DFT results

The (100) surface plane of Sc3Pd2 (space group P4/mbm) (10.9 Å thick) was studied in hybrid DFT (HSE06), where its calculated Eg equals 0.0 eV. The (110) surface of Ti8Ta (space group I4/mmm) (18.4 Å film) was studied in HSEsol, where its calculated Eg equals 0.0 eV. Within HSE06+D3, a sheet of Sb2SeTe2 (space group P2/m) (1 layer) is found to have a calculated Eg of 0.9 eV. Experiment gives bulk Sb2SeTe2 (R-3m) a band gap of 0.34 eV (296 K, optical transmission). Within HISS, BaCuCoF6 (space group C2) is found to have a calculated Eg of 3.9 eV. Within HISS, the (11-20) surface plane of KScSe2 (space group R-3m) (7.9 Å thick) is found to have a calculated Eg of 3.2 eV. CuNbO3 (space group P-1) was studied in HISS, where its calculated Eg equals 2.9 eV. Measurements on CuNbO3 (phase not stated) find a band gap of 2.0 eV (approximate). The (10-10) surface plane of GdPdIn (space group P-62m) (19.7 Å thick) was studied in DFT (r2SCAN), where its calculated Eg equals 0.0 eV. Within hybrid DFT (HSE06), the (11-20) surface plane of HfTaCN (space group R-3m) (7.9 Å thick) is found to have a calculated Eg of 0.0 eV. A (110)-oriented film of ZrPd2In (ca. 7 Å thick) was studied in BLYP, where its calculated Eg equals 0.0 eV. Within DFT (r2SCAN), a (11-20)-oriented film of LaZrPd2Sb2 (slab thickness of about 9 Å, surface indexed in the ordered cell) is found to have a calculated Eg of 0.0 eV. The (10-10) surface plane of Cs3ClBr2 (space group P-3m1) (13.0 Å thick) was studied in DFT (r2SCAN), where its calculated Eg equals 3.7 eV. The (110) surface plane of RuCoNi (space group I4mm) (10.8 Å thick) was studied in hybrid DFT (HSE06), where its calculated Eg equals 0.0 eV. Within HISS, the (11-20) surface plane of Ti6GaC (space group R-3) (7.7 Å thick) is found to have a calculated Eg of 0.0 eV. GaAl2PSb2 (space group Imm2) was studied in hybrid DFT (HSE06), where its calculated Eg equals 1.1 eV. A 2D form of InVCGe (space group R3m) (number of layers: 2) was studied in DFT (LDA), where its calculated Eg equals 0.0 eV. The (100) surface plane of ScPt2Zn (space group I-4m2) (7.6 Å thick) was studied in hybrid DFT (HSE06), where its calculated Eg equals 0.0 eV.